We ran HSE06+D3(BJ) on monoclinic GeBiTe2Se (C2) (-1% biaxial strain in the (001) plane) and found that its mean atomic volume is 30 Å³/atom.

When tetragonal silicon disulfide (+0.75% uniaxial strain along [110]) is calculated with PET-OMat-S (machine-learned potential), the mean atomic volume is 23 Å³/atom. Measurements on unstrained SiS2 (I-42d) find a volume of 21.34 Å³/atom (diffraction).

We ran HSE06 on trigonal ordered InP0.5As0.5 (P3m1) and found that its mean atomic volume is 27 Å³/atom.

When trigonal CdLaSi2 (P-3m1) is calculated with r²SCAN, the mean atomic volume is 23 Å³/atom.

When orthorhombic GaInMg2Sr (Fmm2) is calculated with r2SCAN+SOC, the mean atomic volume is 26 Å³/atom.

We ran PBEsol on trigonal Cu2BiYO4 (P-3m1) (1 + 1 superlattice) and found that its mean atomic volume is 16 Å³/atom.

When monoclinic In3MgBa2 (Cm) (at 2 GPa) is calculated with N12, the mean atomic volume is 30 Å³/atom.

When monoclinic In3PAsSb (Cm) is calculated with SevenNet-0 (machine-learned potential), the mean atomic volume is 31 Å³/atom.

We ran r2SCAN+SOC on orthorhombic PtMo3Nb4 (Pmmm) (+1.5% biaxial strain in the (001) plane) and found that its mean atomic volume is 17 Å³/atom.

When monoclinic Ni6VTiSc4 (C2/m) is calculated with r2SCAN+rVV10, the mean atomic volume is 15 Å³/atom.

When orthorhombic Al3RhNi (Cmcm) is calculated with r²SCAN, the mean atomic volume is 13 Å³/atom.

When monoclinic Rb2NaN (C2) is calculated with MACE-MPA-0 (machine-learned potential) (remark: doubtful), the mean atomic volume is 31 Å³/atom.

We ran optPBE-vdW on scheelite-type yttrium orthovanadate (I4_1/a) and found that its mean atomic volume is 12 Å³/atom. Experiment gives YVO4 (I41/amd) a volume of 13.28 Å³/atom (diffraction).

We ran TM on rhombohedral ordered Zr0.25Ti0.75S2 (R-3m) (at 1.5 GPa) and found that its mean atomic volume is 19 Å³/atom.

When orthorhombic ordered CdS0.25Se0.5Te0.25 (Pmm2) is calculated with PET-OMAD-S (machine-learned potential), the mean atomic volume is 29 Å³/atom.

We ran OFR2 on CoNi2Ga3 (P4/mmm) (at 2 GPa) and found that its mean atomic volume is 12 Å³/atom.

When rhombohedral ordered Ga0.5Al0.5N (R3m) (at 6 GPa) is calculated with LDA, the mean atomic volume is 10 Å³/atom.

We ran PET-OMAD-S (machine-learned potential) on hexagonal SnInSb (P6_3mc) (+2.4% uniaxial strain along [0001]) and found that its mean atomic volume is 29 Å³/atom.

When Bi4P2Se3 (P-3m1) is calculated with HSE06+D3, the mean atomic volume is 27 Å³/atom.

We ran r²SCAN on monoclinic aluminium niobate and found that its mean atomic volume is 12 Å³/atom.

We ran OFR2 on MgHgC4N4S4 (I-4) (remark: doubtful: it relaxed to a cell whose proportions differ from the given one's by over 8%) and found that its mean atomic volume is 19 Å³/atom.

When In4GaAsSb4 (Imm2) (+1.2% biaxial strain in the (001) plane) is calculated with PET-OMat-S (machine-learned potential), the mean atomic volume is 34 Å³/atom.

When triclinic SnIn5Sb3Te (P1) (-2.4% uniaxial strain along [010]) is calculated with r²SCAN, the mean atomic volume is 35 Å³/atom.

When ZrCoNiSi2 (I-4m2) (-2% uniaxial strain along [001]) is calculated with OFR2, the mean atomic volume is 13 Å³/atom.

We ran TM on cubic GaAgZr6 (Pm-3) and found that its mean atomic volume is 21 Å³/atom.

We ran LDA on cubic Cu8SeO3 (F-43m) and found that its mean atomic volume is 14 Å³/atom.

We ran r2SCAN+SOC on rhombohedral ordered ZnS0.8Te0.2 (R3m) (at 1.5 GPa) and found that its mean atomic volume is 21 Å³/atom.

We ran rVV10 on trigonal SnVS3Se (P3m1) and found that its mean atomic volume is 22 Å³/atom.

When Zr2ZnN (Cmcm) is calculated with HISS, the mean atomic volume is 16 Å³/atom.

When InGa2Al2As5 (I-4m2) (-1.5% uniaxial strain along [110]) is calculated with SevenNet-0 (machine-learned potential), the mean atomic volume is 25 Å³/atom.

We ran r²SCAN on KTe (Pbam) (-2.4% biaxial strain in the (001) plane) and found that its mean atomic volume is 35 Å³/atom. As measured, unstrained KTe (P63/mmc) has a volume of 42.70 Å³/atom (diffraction).

We ran MACE-MPA-0 (machine-learned potential) on CuIn (P63/mmc) (+1.5% uniaxial strain along [1-100]) and found that its mean atomic volume is 19 Å³/atom.